Simulation summary

Compound  Space group  Method  V/N [Å^3/atom]  observed
columbite-type MgV2O6  Pbcn  r2SCAN+rVV10  10.0  MgV2O6 (C2/m): volume = 11.28 Å³/atom (diffraction)
sodium lutetium scandium oxide (Na2LuScO4)  P2/m  HSE06  12.4  -
OSi3Ti5  P63/mcm  r2SCAN  13.5  -
POF3 (phosphoryl trifluoride)  P-3m1  r2SCAN+rVV10  13.9  -
GeOSe2Sr  P212121  r2SCAN  24.9  -
LiHF2  Pmn21  HSE06  9.9  -
LiCaPdH3  P63/m  r2SCAN  12.6  -
Mn2SbI  R-3m  r2SCAN+rVV10  25.8  -
Sr-Tl-Sn compound SrTl2Sn3  Cmmm  r2SCAN  29.6  -
Li-Lu-Tl compound LiLuTl2  F-43m  r2SCAN  24.4  -
lithium palladium telluride (Li2PdTe)  F-43m  r2SCAN+rVV10  16.5  -
Sc-Zn-Ga compound ScZn2Ga3  P4mm  r2SCAN  16.2  -